PBE+D3(BJ) predicts that an atomically thin sheet of Bi3 Se4 [R$\bar{3}$m, #166] (2 layers) (remark: doubtful) has a cleaving energy of 0.39 J/m^2.
PET-OMAD-S (machine-learned potential) gives the (100) surface of In2AlP3 [Imm2] (8.1 Å film) a γ$_{surf}$ of 0.78 J/m^2.
PBEsol predicts that a Ni1 Zr2(101) slab [I4/mcm, #140] (8.0 Å film) has a DOS within ~0.2 eV of E$_{F}$ of 1.228 states/eV per atom.
PBEsol predicts that a neutral F interstitial in GeSiO4 [Cmmm] (24-atom cell) has a total magnetization of the cell of 1 μB and a maximum spin magnetic moment on a single atom of 0.527 μB.
As measured, As (R-3m) has a C44 of 22.5 GPa (single crystal, ultrasonic pulse echo). rev-vdW-DF2 gives gray arsenic an elastic stiffness constant C$_{44}$ of 42.44 GPa and a Poisson's ratio (Voigt–Reuss–Hill average) of 0.217.
r²SCAN+rVV10 predicts that P substituting for S in CsCrS2 [R-3m] (1 in 14) has a total magnetization of the cell of 20 μB and a maximum spin magnetic moment on a single atom of 2.879 μB.
PBE gives the (100) surface of BiSi2NbO8 [I-4m2] (10.3 Å film) an electron affinity χ of 4.77 eV.
WC predicts that an Au1 Cu1 Sn2(10$\bar{1}$0) slab [P$\bar{3}$m1, #164] (14.7 Å film) has a DOS within ~0.2 eV of E$_{F}$ of 0.452 states/eV per atom.
PBE predicts that Al1 O6 Sc1 Y2 [R$\bar{3}$, #148] has an electron band mass of 0.87 m0.
PET-OMat-S (machine-learned potential) gives an ordered In$_{0.4}$Ga$_{0.2}$Al$_{0.4}$P(11$\bar{2}$0) slab [R3m, #160] (4.0 Å film) a γ$_{surf}$ of 0.55 J/m^2.
PBE gives Au1 In2 Sn2 [C2/m, #12] a formation energy of -0.03 eV per atom.
PBE+D3 predicts that an atomically thin sheet of Bi1 Sb3 Te6 [Pm, #6] (2 layers) has an electron affinity χ of 4.23 eV.
PW91 gives a Cd1 Pb1(11$\bar{2}$0) slab [P$\bar{6}$m2, #187] (6.8 Å film) (remark: doubtful) a DOS within ~0.2 eV of E$_{F}$ of 0.333 states/eV per atom.
PBEsol gives a neutral Ti vacancy defect in Ti$_{2}$AlC MAX phase [P6$_{3}$/mmc, #194] (32-atom cell) a mean outward relaxation of the nearest neighbours around the defect of 0.073 Å and a maximum host-atom displacement Δr$_{max}$ of 0.073 Å.
rev-vdW-DF2 predicts that a Mg substitutional on Mn in manganese thiophosphate (MnPS$_{3}$) [C2/m, #12] (1 in 6) has a total magnetization of the cell of 5 μB and a maximum spin magnetic moment on a single atom of 4.181 μB.
PBE predicts that a neutral Li self-interstitial in layered lithium niobite (under +1% of biaxial strain in the (0001) plane, 32-atom cell, from the pure elements) has a formation energy E$_{f}$ of 2.60 eV.
Measurements on Cd0.5Zn0.5S0.5Se0.5 (wurtzite, P63mc) find a band gap of 2.43 eV (film, 300 K, optical transmission). PBE predicts that an ordered Cd$_{0.5}$Zn$_{0.5}$S$_{0.5}$Se$_{0.5}$(11$\bar{2}$0) slab [P3m1, #156] (6.2 Å film) has a theoretical band gap of 2.03 eV.
Experiment gives bulk NaBr (rock-salt, Fm-3m) a band gap of 7.5 eV (approximate). PBE gives a rock-salt sodium bromide(110) slab (16.7 Å film) a theoretical E$_{g}$ (direct) of 3.712 eV.
PBE predicts that Co2 Ni1 Si6 [I4/mmm, #139] has an a-axis lattice constant of 3.799 Å and a unit cell dimension c of 16.13 Å.
PBE+D3 gives ordered BiSbSe$_{0.5}$S$_{0.5}$Te$_{2}$ [Cm, #8] an alloy formation enthalpy from the Cm parent compounds BiSbSeTe$_{2}$ and BiSbSTe$_{2}$ of 1.499 meV atom⁻¹.
PET-OMat-S (machine-learned potential) gives Co1 Cu1 Si2 [Pmn2$_{1}$, #31] (remark: doubtful: it relaxed to a cell whose proportions differ from the given one's by over 8%) a lowest ω$_{opt}$(Γ) (< 0 if imaginary) of 120.2 1/cm.
Measurements on TiO2 (P42/mnm) find an ionisation energy of 7.57 eV (single crystal, (001) face, UPS work function plus XPS valence-band edge). PBE predicts that a rutile titanium(IV) oxide(100) slab [P4$_{2}$/mnm, #136] (13.8 Å film) has an ionization potential (IP) of 7.62 eV.
PBEsol predicts that a neutral Al vacancy in zinc-blende AlAs [F-43m] (54-atom cell) (remark: doubtful: the moment doesn't fit the electron count, so bands are partly filled on this k-mesh) has a total magnetization of the cell of 1.25 μB and a maximum spin magnetic moment on a single atom of 0.092 μB.
r²SCAN+D3(BJ) gives an atomically thin sheet of As1 Br1 W1 [P6$_{3}$mc, #186] (2 layers) an average nearest-neighbor distance of 2.575 Å, a vertical distance between the top and bottom atoms of 10.41 Å and a mean interlayer distance of 6.887 Å.
PET-OMAD-S (machine-learned potential) gives a Cu3Au-type PtCu$_{3}$(111) slab (4.3 Å film) a γ$_{surf}$ of 1.67 J/m^2.
PBE gives ordered ZrSn$_{0.5}$Ge$_{0.5}$O$_{4}$ [I$\bar{4}$2m, #121] an atomic volume of 11.3 A^3/atom.
When NbN (phase not stated) is measured, the work function is 3.92 eV. rev-vdW-DF2 predicts that the (11-20) surface of WC-type NbN [P-6m2] (8.7 Å film) has a workfunction of 4.30 eV.
r²SCAN+D3(BJ) predicts that an atomically thin sheet of S4 Sn1 Zr1 [P2/m, #10] (2 layers) has an electron affinity χ of 6.35 eV.
r²SCAN+rVV10 predicts that Co1 Ir1 Ni1 Si6 [Imm2, #44] (remark: doubtful: it includes the strain energy of another functional's geometry) has a formation energy of -0.47 eV per atom.
HSE06@PBE predicts that the (11-20) surface of MgZnSe2 [R3m] (8.1 Å film) has a theoretical E$_{g}$ (direct) of 3.356 eV.
r2SCAN gives ordered Ge$_{0.5}$Si$_{0.5}$SO [C2, #5] a mean O–neighbor distance (2 nearest neighbors) of 1.706 Å and a mean S–neighbor distance (2 nearest neighbors) of 2.157 Å.
LDA gives an atomically thin sheet of 1T-titanium(IV) selenide [P$\bar{3}$m1, #164] (2 layers) a workfunction of 5.58 eV.